Calculated properties

Task: estimate the PET-OMAD-S (machine-learned potential) result for ordered Rb0.5Na0.5Br (P4/mmm).
Answer: atomic volume 34.4 Å3/atom

Task: estimate the DFT-LDA result for face-centered cubic Ag.
Answer: atomic volume 16.0 Å3/atom
As measured, it has a volume of 17.05 Å³/atom (293 K, diffraction).

Q: What does r2SCAN meta-GGA give for hexagonal WC (P-6m2)?
A: The atomic volume is 10.4 Å3/atom.
When WC (P-6m2) is measured, the volume is 10.38 Å³/atom (300 K, diffraction).

Q: What does DFT (PBE) give for ordered KI0.75Br0.25 (Pm-3m)?
A: The atomic volume is 44.3 Å3/atom.

Task: estimate the PET-OMAD-S (machine-learned potential) result for La2O2Te (I4/mmm) (+4.5% biaxial strain in the (001) plane).
Answer: atomic volume 22.1 Å3/atom
When unstrained La2O2Te (I4/mmm) is measured, the volume is 22.13 Å³/atom (diffraction).

Task: estimate the DFT-LDA result for ZnCu (R-3m).
Answer: atomic volume 11.8 Å3/atom
Measurements on ZnCu (Pm-3m) find a volume of 12.77 Å³/atom (diffraction).

Task: estimate the DFT (PBEsol) result for GaBAs2 (P-4m2) (uniaxially strained by -1.2% along [110]).
Answer: atomic volume 17.8 Å3/atom

Task: estimate the MS2 result for AlB2-type TiB2 (P6/mmm).
Answer: atomic volume 8.5 Å3/atom
Experiment gives TiB2 (P6/mmm) a volume of 8.55 Å³/atom (diffraction).